Computed values

When CoPt6In (P4/mmm) (-1% biaxial strain in the (001) plane) is calculated with MACE-MPA-0 (machine-learned potential) (remark: not the ground state), the average volume per atom is 16 A^3/atom. When hexagonal LuScH2Br4 (P-6, No. 174) is calculated with SevenNet-l3i5+D3(BJ) (machine-learned potential), the average volume per atom is 20 A^3/atom. We ran MACE-MPA-0 (machine-learned potential) on TaNbPd4 (Cmmm) and found that its average volume per atom is 16 A^3/atom. We ran DFT-PBEsol on SbIn3O6 (P21/m) (remark: doubtful: it relaxed to a cell whose proportions differ from the given one's by over 8%) and found that its average volume per atom is 13 A^3/atom. When orthorhombic YWO4 (Cmmm, No. 65) is calculated with SevenNet-l3i5 (machine-learned potential), the average volume per atom is 14 A^3/atom. We ran hybrid DFT (HSE06) on monoclinic Al3GaSe6 (Cm, No. 8) (+3% biaxial strain in the (001) plane) and found that its average volume per atom is 29 A^3/atom. When trigonal Ge2Ga2S5 (P-3m1, No. 164) is calculated with rev-vdW-DF2, the average volume per atom is 19 A^3/atom. When Al2PSb (Ama2) is calculated with DFT-PBEsol, the average volume per atom is 25 A^3/atom. We ran PET-OMat-S (machine-learned potential) on tetragonal Mn3Fe3PtCo (P4mm, No. 99) and found that its average volume per atom is 12 A^3/atom. We ran DFT-PBEsol on monoclinic Mn3AsCl2Br (Pm, No. 6) (-1.5% biaxial strain in the (010) plane) and found that its average volume per atom is 27 A^3/atom. When MgHf2Pt4Zn (R-3m) is calculated with DFT (r2SCAN), the average volume per atom is 17 A^3/atom. We ran hybrid DFT (HSE06) on tetragonal Hf4MnRh3 (P4/mmm, No. 123) (+2.4% uniaxial strain along [110]) and found that its average volume per atom is 17 A^3/atom. We ran HSE06+D3 on C10H8N6 (P21) (at 1 GPa) and found that its average volume per atom is 10 A^3/atom. As measured, C10H8N6 (P21) at ambient pressure has a volume of 10.59 Å³/atom (172 K, diffraction). We ran DFT-PBEsol on tetragonal La2NiSnO6 (P4/mmm, No. 123) (at 3 GPa) (remark: doubtful) and found that its average volume per atom is 12 A^3/atom. When rhombohedral BaSrSTe (R3m, No. 160) is calculated with MS1, the average volume per atom is 36 A^3/atom. When triclinic Li2CdSiTe4 (P1, No. 1) is calculated with SevenNet-0 (machine-learned potential), the average volume per atom is 30 A^3/atom. When monoclinic CoNi2Ag3Al6 (Pm, No. 6) is calculated with DFT (r2SCAN), the average volume per atom is 14 A^3/atom. When monoclinic Ta3Nb7 (C2/m, No. 12) (+0.5% biaxial strain in the (010) plane) is calculated with DFT-PBEsol, the average volume per atom is 18 A^3/atom. When AgPAsN (C2) (C2 order with 50% unlike pairs) is calculated with DFT (r2SCAN), the average volume per atom is 17 A^3/atom. We ran SevenNet-0 (machine-learned potential) on rhombohedral Sn5S2SeTe2 (R-3m, No. 166) (at 6 GPa) and found that its average volume per atom is 25 A^3/atom. We ran hybrid DFT (HSE06) on CaNiSi2 (P63/mmc) and found that its average volume per atom is 17 A^3/atom. We ran DFT (r2SCAN) on orthorhombic Mo2IrCu2Pt3 (Pmm2, No. 25) and found that its average volume per atom is 14 A^3/atom. When half-Heusler TiNiPb (F-43m) is calculated with SCAN, the average volume per atom is 18 A^3/atom. We ran rev-vdW-DF2 on orthorhombic GaBNAs (Cmm2, No. 35) and found that its average volume per atom is 18 A^3/atom. We ran BLYP on trigonal AuIn2SnBi (P3m1, No. 156) (+1.5% biaxial strain in the (0001) plane) and found that its average volume per atom is 33 A^3/atom. When rock-salt TaC (Fm-3m, No. 225) (-3.6% biaxial strain in the (111) plane) is calculated with MS-B86bl, the average volume per atom is 11 A^3/atom. In the lab, unstrained TaC (Fm-3m) shows a volume of 11.04 Å³/atom (diffraction). We ran r2SCAN+rVV10 on cubic MgTiFe4 (F-43m, No. 216) (+0.5% uniaxial strain along [111]) (remark: doubtful) and found that its average volume per atom is 13 A^3/atom. We ran r2SCAN+D3(BJ) on ramsdellite-type TiO2 (-1.2% uniaxial strain along [001]) and found that its average volume per atom is 11 A^3/atom. Measurements on unstrained TiO2 (Pnma) find a volume of 11.43 Å³/atom (diffraction). We ran PET-MAD-S 1.6 (machine-learned potential) on Ti2Sn (P63/mmc) and found that its average volume per atom is 18 A^3/atom. Experiment gives it a volume of 17.81 Å³/atom (diffraction). We ran PET-OMAD-S (machine-learned potential) on rhombohedral SrScS2 (R-3m, No. 166) and found that its average volume per atom is 21 A^3/atom. We ran r2SCAN+rVV10 on orthorhombic Ti3Pb (Cmcm, No. 63) and found that its average volume per atom is 18 A^3/atom. When hexagonal SiGe (P-6m2, No. 187) is calculated with Tersoff (force field), the average volume per atom is 21 A^3/atom.